Computed values

NbLi3O4 [Pmn21, #31] was studied in r2SCAN meta-GGA, where its ε_inf equals 3.07, its frequency of the lowest-lying optic mode at the zone centre equals 116 cm⁻¹, its highest Γ-point phonon frequency including LO–TO splitting equals 867 cm⁻¹ and its mean infrared-active phonon frequency equals 456 cm⁻¹.
wurtzite BP was studied in DFT (PBEsol), where its isochoric thermal pressure coefficient γV at 300 K calculated with PBEsol equals 1.45 MPa/K and its absolute value of the mean linear thermal expansion coefficient at 300 K (PBEsol) equals 2.9 ×10⁻⁶ K⁻¹.
Within HSE06+D3, Bi2Te3 [R-3m] is found to have a calculated smallest direct gap of 0.63 eV, a ρ_calc of 8.21 g/cm^3 and a formation energy with respect to competing phases of -63 meV atom⁻¹. In experiments on Bi2Te3 (R-3m), the smallest direct gap is 0.18 eV and the density is 7.7 g/cm³ (300 K).
beta-cristobalite SiO2 [Fd-3m, #227] was studied in r2SCAN meta-GGA, where its net magnetic moment μ equals 0.00 μ_B/atom.
Ti2O5C2N2 [P-1, #2] was studied in r2SCAN, of the electrons alone, at long wavelengths, where its refractive index equals 2.182 and its optical birefringence equals 0.417.
Within r2SCAN meta-GGA, Si3P2 [C2/m] is found to have an average volume per atom of 21.9 Å³ per atom.
AuLi3S2 [Ibam, #72] was studied in r2SCAN+D4, where its average electron effective mass equals 0.43 m0.
Within HSE06 hybrid DFT, GaInSrO4 [I-4, #82] is found to have a calculated smallest direct gap of 3.78 eV, a ρ_calc of 4.95 g/cm^3 and a formation energy with respect to competing phases of 187 meV atom⁻¹.
Within DFT (PBEsol), HfBeB [Pmmm] is found to have a logarithmically averaged phonon energy ħω_log of 31.2 meV, a λL (clean limit) of 44 nm, a coherence length ξ of the defect-free superconductor of 382 nm, a Fermi-surface variation of the superconducting energy gap Δ of 44 % and a twice the first moment of the Eliashberg function α²F(ω) of 1085 meV².
MgRa2F6 [I4/mmm, #139] was studied in HSE06 hybrid DFT, where its calculated bandgap equals 8.52 eV.
Within Boltzmann equation in PET-MAD (on a structure that the potential relaxed and DFT didn't), NaCo2AuO4 [P-6m2] (temperature: 300) is found to have a phonon MFP at 50% of cumulative κL at 300 K from the Boltzmann transport equation with an MLIP of 47.3 nm.
Within PBEsol, at 300 K with vibrations, YLa3 [Pm-3m, #221] is found to have a finite-temperature volume V at 300 K (DFT-PBEsol, vibrations included) of 33.57 Å³ per atom.
InRbSe2 [I4/mcm, #140] was studied in HSE06 hybrid DFT, where its calculated bandgap equals 2.71 eV.
GeS2 [I-42d, #122] was studied in DFT-LDA, where its TDDFT absorption depth at 30.4 nm equals 145.5 nm, its TDDFT absorption depth at 58.4 nm equals 23.4 nm, its TD-DFT reflectivity R at λ = 30.4 nm equals 0.18 %, its TD-DFT reflectivity R at λ = 58.4 nm equals 7.6 % and its 1/e absorption depth at 30.4 nm normalised to that at 58.4 nm equals 6.2.
Within HSE06 with spin-orbit coupling, Sn2HgBi2F4 [I4/mmm, #139] is found to have a HSE06 band gap including spin–orbit coupling of 0.00 eV and a topologically nontrivial band gap calculated with HSE06 of 0.00 eV.
Co5Y [P6/mmm, #191] was studied in r2SCAN, from the Fermi surface, where its average plasma frequency equals 4.04 eV.
Within HSE06 hybrid DFT, alpha-As2Te3 [C2/m] is found to have a calculated smallest direct gap of 0.88 eV. In the lab, it shows a band gap of 1.0 eV (298 K).
NaCl-type YSe was studied in r2SCAN meta-GGA, where its ρph(300 K) along the best-conducting direction (r2SCAN) equals 38.65 μΩ-cm, its resistivity anisotropy ρ_max/ρ_min (r2SCAN) equals 1, its phonon-limited resistivity at 77 K from the Ziman formula (r2SCAN) equals 8.25 μΩ-cm, its temperature coefficient of the phonon-limited resistivity at 300 K in r2SCAN equals 0.343 % per K, its r2SCAN Drude scattering time τ at 300 K equals 3.0 fs and its Drude plasma frequency calculated with r2SCAN equals 6.47 eV.
YLiI4 [P2/m, #10] was studied in DD-r2SCANH with spin-orbit coupling, where its calculated bandgap equals 3.63 eV.
Within r2SCAN+rVV10, YNaCs2H6 [Fm-3m, #225] is found to have an enthalpy of formation of -0.41 eV atom⁻¹.
Within phonons alone in r2SCAN, at 300 K, ThCoAl [P-62m] is found to have an electron λ_mfp (300 K, r2SCAN) of 3.8 nm.
Within PBEsol, for the best-conducting or the mean polarisation, CuPtMg2 [Fm-3m, #225] (wavelength: 532, thickness: 10) is found to have a lowest plasmon energy (best-conducting or mean polarization) of 14.28 eV.
ordered LaOBr0.5Cl0.5 [P4mm, #99] was studied in r2SCAN meta-GGA, where its calculated bandgap equals 4.43 eV.
Li2TeCl6 [P-31m] was studied in r2SCAN meta-GGA, where its average volume per atom equals 22.6 Å³ per atom.
RbTlTeO3 [P21/c] was studied in r2SCAN+rVV10, where its modulus of rigidity (G) equals 10.4 GPa and its Young's modulus equals 27.1 GPa.
Within r2SCAN+rVV10, RuAsP [Pmn21, #31] (remark: without LO-TO splitting) is found to have a top zone-centre optical mode of 458 cm⁻¹.
AlNaCs2P2 [Ibam, #72] was studied in a fit to the RPA's screening (on r2SCAN's bands), where its reciprocal screening length equals 1.15 Å⁻¹.
Bi2LaTe [Cmcm, #63] was studied in rev-vdW-DF2, where its enthalpy of formation equals -0.80 eV atom⁻¹.
KSrSn [P63/mmc] was studied in r2SCAN+rVV10 (remark: the magnetic order is undecided), where its net magnetic moment μ equals 0.00 μ_B/atom.
VTl3O4 [Imm2, #44] was studied in at 0 K, r2SCAN, where its max. clamped EO coefficient rij equals 1.52 pm/V, its max. n³r^S equals 18.6 pm/V and its n³r^S/ε in the optimum orientation (ε ∥ applied field) equals 1.39 pm/V.
ZnBa2Si2O7 [C2/c, #15] was studied in r2SCAN+rVV10, where its average volume per atom equals 14.7 Å³ per atom. Experimentally, ZnBa2Si2O7 (C2/c) has a volume of 14.81 Å³/atom (293 K, diffraction).
rock-salt ScBi [Fm-3m] was studied in PBEsol, Reuss's bound at 300 K, where its Reuss lower bound on the bulk modulus at T = 300 K from GGA-PBEsol equals 62 GPa.